Calculated properties

| Compound | Symmetry | System | Theory | Remark | Average volume per atom [Å³ per atom] | lab value |
|---|---|---|---|---|---|---|
| ordered Hf0.75Ti0.25N | #221 | +1% [111] uniaxial strain | r2SCAN | - | 11.1 | - |
| In5Y3N8 | #35 | biaxially strained by +2.4% in the (001) plane | PET-OMAD-S (machine-learned potential) | - | 13.7 | - |
| zinc blende SiC | - | - | SCAN | - | 10.4 | volume 10.35 Å³/atom (diffraction) |
| InSc2YN4 | #139 | -2.4% [110] uniaxial strain | PBE | - | 12.6 | - |
| InBAsSb | #160 | - | PET-MAD-S 1.6 (machine-learned potential) | doubtful: it relaxed to a cell whose proportions differ from the given one's by over 8% | 22.3 | - |
| WCuBa2O6 | #139 | - | r2SCAN | - | 13.5 | WCuBa2O6 (I4/m): volume 13.37 Å³/atom (diffraction) |
| Al2MoRh | #123 | - | PET-OMat-S (machine-learned potential) | - | 14.5 | - |
| ordered Sn0.5Ge0.5 | #8 | - | PET-OMat-S (machine-learned potential) | - | 24.0 | - |
| Bi8NiFe3O16 | #5 | - | PBE+U | - | 16.6 | - |
| TaLi2SbO6 | #148 | - | SevenNet-0 (machine-learned potential) | - | 10.8 | - |
| Al3In3P4As2 | #8 | biaxially strained by +1.6% in the (010) plane | PBEsol | - | 24.1 | - |
| ordered Sn0.75Ge0.25O2 | #71 | +1.5% [010] uniaxial strain | PBE | - | 12.0 | - |
| PtZrSi | #216 | - | PBE | - | 19.2 | PtZrSi (Pnma): volume 16.17 Å³/atom (295 K, diffraction) |
| L12 InPt3 | - | biaxially strained by -1.6% in the (111) plane | LDA | - | 15.4 | unstrained InPt3 (Pm-3m): volume 15.86 Å³/atom (diffraction) |
| ZrCrCN | #160 | biaxially strained by -1% in the (0001) plane | r²SCAN+rVV10 | not the ground state; doubtful | 10.7 | - |
| PtNbSi2 | #47 | - | PBE | - | 14.9 | - |